Simulation summary

hcp Rh [P63/mmc] | PBEsol | atomic volume: 13.7 A^3/atom [experiment: Rh (Fm-3m): volume 13.75 Å³/atom (diffraction)]
ordered Sn0.2Ge0.8C [F222] | MACE-MPA-0 (machine-learned potential) | atomic volume: 13.0 A^3/atom
CoCu [P-6m2] | PET-OMat-S (machine-learned potential) | atomic volume: 11.3 A^3/atom
ZrAl [P4/mmm] | PET-MAD-S 1.6 (machine-learned potential) | atomic volume: 19.2 A^3/atom
ordered Ge0.2Si0.8C [R3m] | GFN1-xTB (tight binding) | atomic volume: 11.5 A^3/atom
cubic K2LiAlF6 | PBE | atomic volume: 12.7 A^3/atom [experiment: volume 12.06 Å³/atom (diffraction)]
Y2Sc2In2GaN7 [Imm2] | PET-OMat-S (machine-learned potential) | atomic volume: 12.7 A^3/atom
Hf2SSe2Te [Pm] | rev-vdW-DF2 | atomic volume: 25.7 A^3/atom
La2Y2ScAl3O12 [P-4] | MACE-MPA-0+D3(BJ) (machine-learned potential) | atomic volume: 11.1 A^3/atom
CaF2 [Pnma] | SevenNet-0+D3(BJ) (machine-learned potential) | atomic volume: 12.5 A^3/atom [experiment: CaF2 (Fm-3m): volume 13.58 Å³/atom (diffraction)]
Sc2AsPO8 [I-4m2] | LDA | atomic volume: 10.7 A^3/atom
C54-TiSi2 | PET-OMat-S (machine-learned potential) | atomic volume: 14.1 A^3/atom [experiment: volume 14.14 Å³/atom (diffraction)]
Zn4SiGe3N8 [P1] | LDA | atomic volume: 10.8 A^3/atom
GaB3N2P2 [Cm] | PBEsol | atomic volume: 11.0 A^3/atom
rock-salt SnSe [Fm-3m] | PET-OMAD-S (machine-learned potential) | atomic volume: 26.3 A^3/atom [experiment: volume 27.27 Å³/atom (diffraction)]
rock-salt HfN | LDA | atomic volume: 11.1 A^3/atom [experiment: volume 11.53 Å³/atom (diffraction)]
BiTaO4 [Cmmm] | MACE-MPA-0 (machine-learned potential) | atomic volume: 14.6 A^3/atom [experiment: BiTaO4 (Pnna): volume 13.72 Å³/atom (diffraction)]
PdNiB [Pmn2_1] | SevenNet-0 (machine-learned potential) | atomic volume: 11.3 A^3/atom
ZrGeSi2N4O2 [P1] | LDA | atomic volume: 13.4 A^3/atom
L12 AgAu3 [Pm-3m] | PET-MAD-S 1.6 (machine-learned potential) | atomic volume: 17.7 A^3/atom
Zr3N2 [C2/m] | PET-MAD-S 1.6 (machine-learned potential) | atomic volume: 15.0 A^3/atom
Ti2Nb2CN3 [I4/mmm] | PET-MAD-S 1.6 (machine-learned potential) | atomic volume: 10.4 A^3/atom
SeS2 [C2] | PET-OMAD-S+D3(BJ) (machine-learned potential) (remark: doubtful: it relaxed to a cell whose proportions differ from the given one's by over 8%) | atomic volume: 20.7 A^3/atom
PbSn4Te5 [I4/mmm] | PBE | atomic volume: 33.3 A^3/atom